First-principles data

orthorhombic MgSiN2 (space group Pna21), Al on Si's site, in the growth that favours it most by r2SCAN with HSE06 band edges (remark: further charges may be stable) → defect formation energy ΔH_D,q (q = 0, E_F = E_V) 1.89 eV, defect formation energy ΔH_D,q (q = -1, E_F = E_V) 2.89 eV
cubic MoFeSr2O6, (111) surface plane, outermost layer half a plane of Fe, subsurface SrO3 by r2SCAN → directionally averaged tensile surface stress -1.0 N/m
monoclinic ZrPd2Se3 (space group P2_1/m, No. 11) by r2SCAN+rVV10 → exfoliation energy per unit area 25.3 meV/Å², layer exfoliation energy (ΔE_exf) 93 meV per atom, N(E_F) of the monolayer 0.73 per eV per atom, Φ_monolayer 5.49 eV, geometric thickness of one layer (without vdW radii) 3.49 Å
orthorhombic InMgYTe3 (space group Cmcm, No. 63), (010) surface plane, outermost layer In, subsurface 2 Te by r2SCAN+rVV10 → γ_surf 0.23 J m⁻²
orthorhombic BiNi (space group Cmcm, No. 63), silicon dissolved at low concentration by r2SCAN (remark: it replaces Bi; with a chemical potential of 0.0 eV for the replaced atom) → enthalpy of solution from the pure element -0.36 eV
triclinic C10H6N2O4 (space group P-1, No. 2) by r2SCAN+rVV10 with HSE06 band edges (remark: Its two limits cross in one growth, so at every Fermi level some native defect's formation energy is below zero, and by these energies the crystal would disorder or decompose in that growth) → p-type pinning energy E_pin(p) − E_VBM 1.65 eV, depth of the n-type pinning level below E_C 2.70 eV
pyrite-type CuTe2, (110) surface plane, outermost layer CuTe, subsurface Te by r2SCAN → work function Φ 5.06 eV
beta-SnSe (space group Cmcm, No. 63), (111) surface plane, outermost layer SnSe, subsurface SnSe, from the bulk band edges by r2SCAN+rVV10 → valence band maximum below the vacuum level 4.58 eV; vs observed: SnSe (orthorhombic (GeS-type, Pnma)): ionisation energy = 4.92 eV ((100) face, XPS secondary cut-off)